{"compound": "tetragonal Y2RhZn", "space_group": "P4/mmm, no. 123", "method": "PBE", "E_f [eV/atom]": -0.60}
{"compound": "trigonal Sc2InN3", "space_group": "P-3m1, no. 164", "system": "ε_biax = -1% in the (10-10) plane", "method": "r2SCAN", "mean atomic volume [A^3/atom]": 11.6}
{"compound": "orthorhombic VCo2NiSi2", "space_group": "Pmc2_1, no. 26", "system": "ε_biax = +2.4% in the (001) plane", "method": "SevenNet-0 (machine-learned potential)", "total energy per atom referenced to zero strain [meV per atom]": 6.292, "average of the two in-plane principal stresses (tension taken as positive) [GPa]": 3.230}
{"compound": "trigonal TaSi3C3Sn", "space_group": "P3m1, no. 156", "method": "PET-OMAD-S (machine-learned potential)", "remark": "without LO-TO splitting", "ω_max(Γ) [cm-1]": 879}
{"compound": "rutile-type vanadium(II) fluoride", "system": "(001) biaxial strain, ε∥ = +1%, ε⊥ = 0", "method": "PBEsol", "remark": "doubtful", "lowest ω_opt(Γ) (< 0 if imaginary) [cm-1]": 59.30}
{"compound": "rhombohedral TiSn2Se6", "space_group": "R-3, no. 148", "system": "ε_biax = -1.5% in the (0001) plane", "method": "vdW-DF2", "DOS within ~0.2 eV of EF [states/eV per atom]": 0.616, "total energy per atom referenced to zero strain [meV per atom]": 2.480, "average of the two in-plane principal stresses (tension taken as positive) [GPa]": -1.021}
{"compound": "hexagonal BaPtCd", "space_group": "P-6m2, no. 187", "method": "PBE", "mean atomic volume [A^3/atom]": 29.5}
{"compound": "trigonal GaAl2P2As", "space_group": "P3m1, no. 156", "method": "PBE", "calculated lowest direct band-gap energy E_dir [eV]": 1.481}
{"compound": "trigonal GaBP2", "space_group": "P3m1, no. 156", "method": "SCAN", "electron effective mass m* [mₑ]": 0.31}
{"compound": "trigonal Zn2SeTe", "space_group": "P3m1, no. 156", "system": "pressure: 2 GPa", "measured": "ZnSe0.5Te0.5 (alloy, F-43m) at ambient pressure: band gap 2.3 eV", "method": "PBE", "calculated band-gap energy [eV]": 0.63}
{"compound": "wurtzite SiGe", "system": "-3.6% uniaxial deformation along [0001], cell otherwise fixed", "method": "MACE-MPA-0 (machine-learned potential)", "total energy per atom referenced to zero strain [meV per atom]": 15.81, "uniaxial stress (+ tensile, − compressive) [GPa]": -6.549}
{"compound": "tetragonal BaTiO3", "space_group": "P4mm", "system": "at 4 GPa", "measured": "BaTiO3 (P4mm) at ambient pressure: volume 12.85 Å³/atom (diffraction)", "method": "PET-OMAD-S (machine-learned potential)", "mean atomic volume [A^3/atom]": 12.3}
{"compound": "rhombohedral Ga2Al3As4P", "space_group": "R3m, no. 160", "method": "GFN1-xTB (tight binding)", "lowest ω_opt(Γ) (< 0 if imaginary) [cm-1]": 37.97}
{"compound": "breithauptite (NiSb)", "space_group": "P63/mmc", "system": "+1% biaxial strain in the (0001) plane", "measured": "unstrained NiSb (breithauptite, niccolite type, P63/mmc): a = 3.942, c = 5.155 Å (298 K, X-ray diffraction); unstrained NiSb (hexagonal, P63/mmc): density 8.74 g/cm³ (298 K)", "method": "r2SCAN", "length of lattice vector a [Å]": 3.965, "length of lattice vector c [Å]": 5.087, "ρ_calc [g/cm³]": 8.653, "mean nearest-neighbour (NN) spacing [Å]": 2.581, "smallest first-neighbour distance of nickel [Å]": 2.543, "largest Ni–ligand distance in the first coordination shell [Å]": 2.619}
{"compound": "Pb3SnSe4", "space_group": "P4/mmm", "method": "PBE", "mean atomic volume [A^3/atom]": 29.5}
{"compound": "tetragonal CaZrO3 (calcium zirconate)", "space_group": "P4mm, no. 99", "method": "PBEsol", "remark": "doubtful: the cell is unstable against strain in DFT", "elastic constant C11 [GPa]": 239.7, "elastic constant C12 [GPa]": 58.86, "elastic constant C13 [GPa]": 94.56, "elastic constant C33 [GPa]": 139.3, "elastic constant C44 [GPa]": -9.80}
{"compound": "C", "system": "sheet, +4.8% uniaxial strain in its plane, at right angles to a shortest lattice vector", "method": "PET-OMAD-S (machine-learned potential)", "total energy per atom referenced to zero strain [meV per atom]": 58.89, "in-plane uniaxial stress (+ tensile, − compressive) [N/m]": 14.57}
{"compound": "perovskite rubidium manganese fluoride", "space_group": "Pm-3m, no. 221", "measured": "bulk modulus 67.5 GPa (perovskite, 300 K, adiabatic, ultrasonic pulse)", "method": "r2SCAN", "remark": "not the ground state", "bulk modulus K [GPa]": 74}
{"compound": "orthorhombic Ta2CN", "space_group": "Pmma, no. 51", "method": "PBE", "mean atomic volume [A^3/atom]": 11.1}
{"compound": "tetragonal ReMoO6", "space_group": "P42_12, no. 90", "system": "ε_biax = -1% in the (100) plane", "method": "PET-OMat-S (machine-learned potential)", "mean atomic volume [A^3/atom]": 13.6}
{"compound": "Hf8Al2C3N3", "space_group": "P-3m1", "method": "MACE-MPA-0 (machine-learned potential)", "E_f [eV/atom]": -1.18}
{"compound": "TiWO5", "space_group": "I4mm", "system": "on the lattice of NbWO5", "method": "PBEsol", "mean nearest-neighbour (NN) spacing [Å]": 1.866, "⟨d⟩ from the Ti site to its 5 NNs [Å]": 1.924}
{"compound": "rhombohedral Mg2TiSiO6", "space_group": "R3, no. 146", "method": "PBE", "electron effective mass m* [mₑ]": 2.05}
{"compound": "rhombohedral Ga3ScO6", "space_group": "R3, no. 146", "system": "at the lattice parameters of Ga3AlO6", "method": "PBE", "mean nearest-neighbour (NN) spacing [Å]": 1.917, "⟨d⟩ from the Sc site to its 6 NNs [Å]": 2.081}
{"compound": "Zn2WGeO6", "space_group": "R3", "method": "PBEsol", "mean atomic volume [A^3/atom]": 11.9}
{"compound": "hexagonal MnP2O7", "space_group": "P6_3/m, no. 176", "system": "ferromagnetic (0001) planes stacked antiferromagnetically", "method": "LDA", "largest on-site spin moment [μB]": 2.812}
{"compound": "rhombohedral MoReS4", "space_group": "R3m, no. 160", "method": "PBE+D3(BJ)", "DOS within ~0.2 eV of EF [states/eV per atom]": 0.637}
{"compound": "L12 Nb3Si", "method": "PBE", "lowest ω_opt(Γ) (< 0 if imaginary) [cm-1]": 201.5}
{"compound": "Ta2O5", "space_group": "Cmmm", "method": "revPBE", "remark": "doubtful: it includes the strain energy of another functional's geometry", "structural energy difference relative to the Pmmn form [meV per atom]": 0.71}
{"compound": "rhombohedral Pb5Zr3Hf2O15", "space_group": "R3m, no. 160", "method": "rSCAN", "remark": "doubtful: it includes the strain energy of another functional's geometry", "E_f [eV/atom]": -2.83}
{"compound": "gamma-titanium monohydride", "space_group": "P4_2/mmc, no. 131", "system": "pressure: 2.5 GPa", "method": "PBE", "DOS within ~0.2 eV of EF [states/eV per atom]": 0.580, "avg. Fermi velocity vF [10⁵ m/s]": 2.455}
{"compound": "orthorhombic Pb4S2SeTe", "space_group": "Cmmm, no. 65", "method": "PET-OMat-S (machine-learned potential)", "E_f [eV/atom]": -0.48}